{"formula": "Hf3 Se5 Sn2 Te5", "sg": "P1", "case": "neutral vacancy on the tellurium sublattice (site 3 of 5), 30-atom host supercell, chemical potentials taken from the elemental phases", "xc": "rVV10", "defect formation energy [eV]": 1.64}
{"formula": "LaCu2GeSi", "sg": "I4mm", "case": "Al substituting for Si, 1 in 5", "xc": "r²SCAN", "a-axis lattice constant [Å]": 4.205, "lattice parameter c [Å]": 10.02, "average distance from the dopant site to its 5 nearest neighbors [Å]": 2.493, "atomic volume change ΔΩ/Ω_0 [%]": 0.986}
{"formula": "Cd1 Pb1 Se4 Sn2", "sg": "Pmmm", "case": "neutral vacancy on the tin sublattice, 32-atom host supercell, chemical potentials taken from the elemental phases", "xc": "r²SCAN", "remark": "doubtful", "defect formation energy [eV]": 0.58}
{"formula": "Cd2 In1 Na1 S4", "sg": "I4̄2m", "xc": "LDA", "computed bandgap [eV]": 1.20}
{"formula": "Sc2GaAl2N5", "sg": "R-3m", "xc": "HSE06", "heat of formation [eV atom⁻¹]": -1.31}
{"formula": "Hf1 Sb2", "sg": "I4/mcm", "case": "(101) surface, 4.5 Å thick film", "xc": "PBEsol", "surface energy σ [J m-2]": 1.08}
{"formula": "Co1 Ru5 Ta2", "sg": "P4/mmm", "case": "neutral vacancy on the cobalt sublattice, 32-atom host supercell, chemical potentials taken from the elemental phases", "xc": "MACE-MPA-0 (machine-learned potential)", "defect formation energy [eV]": 2.10}
{"formula": "Hf3 Se6 Sn1 Te2", "case": "arsenic-for-tellurium substitution (next to 3 Hf) in a sheet, 1 of 6 replaced", "xc": "r²SCAN+rVV10", "remark": "doubtful", "E_vac − E_F [eV]": 5.82}
{"formula": "Hg2 S4 Si1", "sg": "I4̄2m", "case": "(101) surface, 5.0 Å thick film", "xc": "HSE06", "VBM depth below vacuum [eV]": 6.97}
{"formula": "Al1 Mg1 Pd1 Pt1", "sg": "F4̄3m", "case": "(110) surface, 17.4 Å thick film", "xc": "mBEEF", "E_vac − E_F [eV]": 4.58}
{"formula": "Al1 Cu1 Nb1", "sg": "I4mm", "case": "(110) surface, 8.1 Å thick film", "xc": "r²SCAN", "electronic density of states near the Fermi level (within about 0.2 eV) [states/eV per atom]": 0.519}
{"formula": "ordered In₀.₇₅Ga₀.₂₅P₀.₅Sb₀.₅", "sg": "R3m", "case": "neutral gallium-on-indium antisite (next to 4 P), 32-atom supercell", "xc": "HSE06", "electronic density of states near the Fermi level (within about 0.4 eV) [states/eV per atom]": 0.027}
{"formula": "Ir8 V1", "sg": "I4/mmm", "xc": "r²SCAN-L", "electronic density of states near the Fermi level (within about 0.2 eV) [states/eV per atom]": 0.866}
{"formula": "At1 Ba1 H1", "sg": "P4/nmm", "case": "neutral vacancy on the barium sublattice, 24-atom host supercell, chemical potentials taken from the elemental phases", "xc": "r²SCAN", "defect formation energy [eV]": 7.23}
{"formula": "RuTlTeO6", "sg": "P312", "case": "(11-20) surface, 7.9 Å film", "xc": "HISS", "VBM depth below vacuum [eV]": 6.89}
{"formula": "Al2 As3 In1", "sg": "Cc", "case": "lead-for-indium substitution, 1 of 8 replaced", "xc": "MS-B86bl", "computed largest spacing between adjacent energy levels near the Fermi level [eV]": 0.947, "computed occupied-unoccupied gap [eV]": 0.000}
{"formula": "Fe7 In1 N2", "sg": "Fm3̄m", "xc": "LAK", "net magnetic moment μ [μ_B/atom]": 1.92}
{"formula": "HfZr4Se7Te3", "sg": "P3m1", "case": "neutral Zr vacancy (site 4 of 4), 45-atom cell", "xc": "r²SCAN+D3(BJ)+SOC", "electronic density of states near the Fermi level (within about 0.4 eV) [states/eV per atom]": 0.322}
{"formula": "Zr₃AlC₂ MAX phase", "case": "gold-for-zirconium substitution (6-fold site), 1 of 24 replaced", "xc": "r²SCAN+SOC", "electronic density of states near the Fermi level (within about 0.4 eV) [states/eV per atom]": 0.335}
{"formula": "C2 Cr3 Mo2", "sg": "C2/m", "xc": "LDA", "remark": "doubtful: it includes the strain energy of another functional's geometry", "heat of formation [eV atom⁻¹]": -0.13}
{"formula": "Ga2 Ir1 Sc1", "sg": "P2₁/m", "case": "(001) surface, 4.8 Å thick film", "xc": "r²SCAN", "E_vac − E_F [eV]": 4.08}
{"formula": "Ge1 Si5", "sg": "Pmn2₁", "case": "(100) surface, hydrogen-terminated film, 7.7 Å thick", "xc": "HSE06", "VBM depth below vacuum [eV]": 5.06}
{"formula": "RuSn5Pb3", "sg": "P-62m", "xc": "r²SCAN", "ρ_calc [g cm⁻³]": 9.154, "nearest-neighbor distance averaged over all atoms [Å]": 2.936, "a-axis lattice constant [Å]": 8.004, "lattice parameter c [Å]": 4.304, "mean nearest-neighbor distance d_NN(Sn) [Å]": 2.964, "mean nearest-neighbor distance d_NN(Pb) [Å]": 2.925}
{"formula": "Pd1 V1", "case": "(001) thin film, roughly 12 Å in thickness, outermost Pd sites occupied by Ni", "xc": "PBEsol", "nearest-neighbor distance averaged over all atoms [Å]": 2.497, "height difference Δz between the highest and lowest atoms [Å]": 9.649, "substituent–host nearest-neighbor distance in the film [Å]": 2.429}
{"formula": "Cr5 Mg1 Se8", "sg": "I4̄m2", "case": "molybdenum-for-chromium substitution (4-fold site), 1 of 10 replaced", "xc": "LDA", "remark": "doubtful: it includes the strain energy of another functional's geometry", "energy of substitution [eV]": 1.56}
{"formula": "stannite Cu₂CdSnS₄", "sg": "I4̄2m", "case": "zinc-for-copper substitution, 1 of 8 replaced", "xc": "AK13", "computed largest spacing between adjacent energy levels near the Fermi level [eV]": 1.266, "computed occupied-unoccupied gap [eV]": 0.000, "experiment": "undoped Cu2CdSnS4 (I-42m): band gap 1.38 eV"}
{"formula": "Al1 As6 Ga3 In2", "sg": "P4̄m2", "case": "mercury-for-gallium substitution (site 2 of 2), 1 of 6 replaced", "xc": "PBEsol", "computed occupied-unoccupied gap [eV]": 0.000}
{"formula": "P1 Ru1 Se1", "sg": "P2₁/c", "case": "tellurium-for-phosphorus substitution, with 8.33% tellurium", "xc": "PBEsol", "computed largest spacing between adjacent energy levels near the Fermi level [eV]": 0.227, "computed occupied-unoccupied gap [eV]": 0.000}
{"formula": "Ca1 O2 Zn1", "sg": "Pnma", "case": "silver-for-calcium substitution, 1 of 8 replaced", "xc": "r²SCAN", "energy of substitution [eV]": 6.98}
{"formula": "ordered K₀.₅Na₀.₅LaSn₂O₆", "sg": "I4/mmm", "xc": "r²SCAN", "atomic volume [Å3/atom]": 13.3}
{"formula": "1T-CrTe₂", "sg": "P3̄m1", "case": "two-dimensional crystal, 1 monolayer", "xc": "rev-vdW-DF2", "nearest-neighbor distance averaged over all atoms [Å]": 2.687, "height difference Δz between the highest and lowest atoms [Å]": 3.310, "a-axis lattice constant [Å]": 3.667}
{"formula": "NpB12", "sg": "Fm-3m", "xc": "HSE12s", "electronic density of states near the Fermi level (within about 0.4 eV) [states/eV per atom]": 0.114, "spin polarization around the Fermi energy [%]": 15.69, "largest single-site spin moment (m_max) [μ_B]": 2.940}